formula & symmetry & system & measured & functional & result \\
\hline
AlPt$_{5}$Y(113) surface & P4/mmm, tetragonal & - & - & r2SCAN meta-GGA & electron work function 4.86 eV \\
SrBa$_{4}$Ge$_{3}$(112) surface & I4/mcm, tetragonal & - & - & DFT (PBEsol) & surface energy σ 0.49 J/m² \\
Sn$_{3}$Ga$_{2}$Ca$_{3}$O$_{12}$ & I4$_{1}$/acd, tetragonal & - & - & HSE06 hybrid DFT & calculated smallest direct gap 3.94 eV \\
ordered BeTe$_{0.5}$Se$_{0.5}$ & Pna2$_{1}$, orthorhombic & - & - & r2SCAN+rVV10 & V/N 19.6 Å3/atom \\
Pt9Al & P-62m & - & - & DFT (PBEsol) & G-modulus 70 GPa; Young's modulus E 193 GPa \\
OsC$_{2}$O$_{2}$IBr & Cc, monoclinic & - & - & r2SCAN+rVV10 & enthalpy of formation -0.61 eV atom⁻¹ \\
Na2SnO3 & Cmcm & - & - & r2SCAN meta-GGA & volumetric mass density 4.02 g/cm³; cohesive energy per atom 4.08 eV atom⁻¹ \\
La2CuN3 & Immm & (015) surface & - & r2SCAN+rVV10 & surface energy σ 1.31 J/m² \\
ZnSiO3 & Pnma & - & - & HSE06 hybrid DFT & calculated smallest direct gap 5.17 eV \\
2H-chromium disulfide(0001) surface & - & - & - & r2SCAN+rVV10 & ionisation energy 6.31 eV \\
Ga$_{2}$Ru$_{2}$Ge & I4mm, tetragonal & - & - & r2SCAN meta-GGA & magnetization M 0.00 μB/atom \\
Re$_{4}$WC$_{3}$ & P$\bar{6}$m2, hexagonal & - & - & r2SCAN meta-GGA & G-modulus 286 GPa; Young's modulus E 699 GPa \\
CuAl2O4H & R-3m & - & - & r2SCAN+U & volumetric mass density 4.32 g/cm³; energy above the convex hull of competing phases 17 meV/atom \\
beta-Mg3As2 & P-3m1 & interstitial H & - & r2SCAN+rVV10, against HSE06's band edges & position of the defect's donor level below E$_{CBM}$ 0.93 eV; acceptor level above the VBM 0.60 eV; ionization energy of the deepest defect level, measured from the nearer band edge 0.60 eV; defect formation energy of interstitial hydrogen in the +1 charge state for E$_{F}$ at the top of the valence band 1.29 eV \\
BiSbF$_{7}$ & P1, triclinic & - & - & derived from HSE06, and from the study of self-trapping (r2SCAN, with the carrier's self-interaction removed), with any spin-orbit correction & calculated energy gap, corrected for any spin-orbit coupling, minus the depth of the self-trapped electron state below the CBM 1.01 eV \\
Sr$_{2}$WO$_{6}$ & P2$_{1}$/c, monoclinic & - & - & HSE06 hybrid DFT & enthalpy of formation -2.38 eV atom⁻¹ \\
SnIn$_{4}$Te$_{4}$ & I$\bar{4}$3m, cubic & - & - & r2SCAN+rVV10 & enthalpy of formation -0.34 eV atom⁻¹ \\
PtScAs & F$\bar{4}$3m, cubic & - & - & r2SCAN meta-GGA & magnetization M 0.00 μB/atom \\
Lu$_{2}$S$_{3}$ (lutetium sulfide) & Pbcn, orthorhombic & - & - & r2SCAN+rVV10 & magnetization M 0.00 μB/atom \\
Sr$_{9}$Tl$_{10}$O$_{14}$ & C2/m, monoclinic & - & - & r2SCAN meta-GGA & V/N 20.5 Å3/atom \\
Ir2Zn2Sb & Pcca & - & - & r2SCAN meta-GGA & enthalpy of formation -0.13 eV atom⁻¹ \\
GaMo$_{3}$Si$_{5}$ & I4mm, tetragonal & - & - & r2SCAN meta-GGA & volumetric mass density 6.72 g/cm³; energy above the convex hull of competing phases 42 meV/atom; cohesive energy per atom 5.16 eV atom⁻¹; Fermi-level density of states 0.32 per eV per atom \\
RaCO3 & Pnma & - & - & r2SCAN+rVV10 & volumetric mass density 5.85 g/cm³; energy above the convex hull of competing phases -434 meV/atom; cohesive energy per atom 5.99 eV atom⁻¹ \\
Sn$_{3}$Ga$_{8}$O$_{16}$ & P$\bar{3}$m1, trigonal & - & - & r2SCAN meta-GGA & V/N 13.5 Å3/atom \\
Ni2B & Fm-3m & - & Ni2B (I4/mcm): volume 8.82 Å³/atom (diffraction) & r2SCAN meta-GGA & V/N 9.3 Å3/atom \\
Al$_{2}$PtNi(110) surface & Fm$\bar{3}$m, cubic & sites: 1 & - & RPA, on RPBE's structures & E$_{ads}$(H) from the RPA -0.04 eV \\
Sc$_{4}$SbO$_{16}$As$_{3}$ & P$\bar{4}$m2, tetragonal & neutral $\mathrm{Va_{O}}$ defect, O-rich & - & r2SCAN meta-GGA & energy of formation 1.80 eV \\
Dy$_{2}$Ge$_{3}$O$_{9}$ & P$\bar{1}$, triclinic & - & - & r2SCAN meta-GGA & volumetric mass density 7.07 g/cm³; energy above the convex hull of competing phases 52 meV/atom \\
pyrite-type copper diselenide & - & - & - & r2SCAN meta-GGA & volumetric mass density 6.38 g/cm³; energy above the convex hull of competing phases 9 meV/atom; cohesive energy per atom 3.11 eV atom⁻¹; Fermi-level density of states 0.57 per eV per atom \\
delafossite AgLuO$_{2}$ & R$\bar{3}$m, rhombohedral & - & - & r2SCAN meta-GGA & enthalpy of formation -2.47 eV atom⁻¹ \\
Nb3Al2C & P4132 & neutral Al vacancy, Al-rich & - & r2SCAN meta-GGA & energy of formation 2.87 eV \\
Si$_{6}$C$_{6}$H$_{7}$ & Cm, monoclinic & - & - & r2SCAN meta-GGA & volumetric mass density 1.95 g/cm³; energy above the convex hull of competing phases 52 meV/atom; cohesive energy per atom 4.94 eV atom⁻¹ \\